Formula	Symmetry	Case	observed	Method	Calculated minimum vertical band gap [eV]
HgSbTeI	Cm, #8	(0 1 0) face, 6.4 Å film	-	HSE	1.560
KHO	P21/c, #14	(0 1 0) face, 5.9 Å film	-	GGA-PBEsol	2.872
Sc2Sb2Se3Te3	Cm, #8	-	-	rev-vdW-DF2	0.639
CaMgGe	Pnma	(100) surface, 18.5 Å film	-	HSE03+SOC	0.450
MgHg2SSe2	Cmc21, #36	-	-	optB86b-vdW	0.332
AsP	R-3m, #166	two-dimensional crystal, 1 layer	bulk AsP (alloy, Cmce): band gap 0.23 eV (FTIR absorption)	HSEsol	2.867
LuBiO2	R-3m, #166	(11-20) face, 6.8 Å film	-	HSEsol	0.483
SrNiH6	R-3m	(11-20) surface, 9.3 Å film	-	HSEsol+SOC	3.153
Cd2Zn2S3Se	R3m	-	-	mBEEF	1.901
Ga2I3	P21/c, #14	(1 0 0) face, 12.8 Å film	-	HSE	2.927
BiInO3	R3c, #161	-	-	HSE	4.533
BaNiF6	R-3m	(11-20) surface, 7.3 Å film	-	HISS+SOC	5.119
In2Sb4Se4Te5	Cm, #8	two-dimensional crystal, 1 layer	-	HSE06+D3(BJ)	1.049
Lu4Hf3O12	P-1, #2	(0 0 1) face, 12.4 Å film	-	HSE	4.776
Cd6SSe5	P31m	(10-10) surface, 6.4 Å film	-	HSE	2.653
Mg2HgZnS4	I-42m, #121	(1 0 0) face, 5.7 Å film	-	HSE	3.026